When rutile-type SiO<sub>2</sub> is calculated with r2SCAN, the hole eff. mass (directional harmonic avg.) is 1.225 m_0.
When Al<sub>2</sub>NP (space group R3m) (+1.2% equibiaxial strain in (0001)) is calculated with PET-OMat-S+D3(BJ) (machine-learned potential), the volume per atom is 15.0 A^3/atom.
We ran LAK on Ba<sub>2</sub>FeNbO<sub>6</sub> (space group P4/mmm) (+0.8% equibiaxial strain in (110)) and found that its magnetic moment is 0.48 μ_B/atom.
We ran r2SCAN on Sc<sub>3</sub>InN<sub>4</sub> (space group R-3m) and found that its bulk modulus is 204 GPa.
When AgBiO<sub>2</sub> (space group P4mm) (at 3 gigapascals) is calculated with PBE+D3(BJ), the volume per atom is 14.5 A^3/atom.
When Al<sub>3</sub>P<sub>2</sub>As (space group Imm2) (uniaxial strain ε = -0.75% along [001]) is calculated with GW (G0W0@PBE), the theoretical band gap E<sub>g</sub> is 2.17 eV.
When CdZnNbVO7 (space group P1) (-1% biaxial strain in the (001) plane) is calculated with CHGNet 0.3.0 (machine-learned potential), the volume per atom is 14.7 A^3/atom.
When MgCo3O4 (space group P2/m) (-3.6% uniaxial strain along [010]) is calculated with PBEsol, the volume per atom is 8.8 A^3/atom.
When In5Sb4Bi (space group I-4m2) is calculated with PBE, the lattice parameter along the a axis is 4.726 Å, the length of lattice vector c is 33.34 Å, the mass per unit volume is 5.665 g/cm^3 and the ⟨d<sub>NN</sub>⟩ is 2.886 Å.
We ran PBE on Ta<sub>3</sub>Co<sub>8</sub>Al (space group C2/m) (at 4.5 gigapascals) and found that its average DOS within approximately ±0.4 eV of the Fermi level is 0.673 states/eV per atom.
When FeB (space group Pnma) (uniaxial strain ε = +1% along [001]) is calculated with MACE-MPA-0 (machine-learned potential), the strain energy is 0.873 meV per atom and the uniaxial stress (tension positive) is 3.559 GPa.
When rock-salt HfC (space group Fm-3m) is calculated with r2SCAN, the average DOS within approximately ±0.2 eV of the Fermi level is 0.118 states/eV per atom, the modulus of rigidity (Hill average) is 200.2 GPa, the Young's modulus (Voigt–Reuss–Hill average) is 475.5 GPa, the elastic stiffness c11 is 538.6 GPa, the elastic stiffness c12 is 110.9 GPa and the elastic stiffness c44 is 191.6 GPa. When it is measured, the shear modulus is 182 GPa (NaCl type, 298 K, sample density 11.94 g/cm3, not fully dense), the Young's modulus is 428 GPa (nanoindentation), the C11 is 500 GPa, the C12 is 114 GPa (B1 NaCl, 298 K) and the C44 is 180 GPa.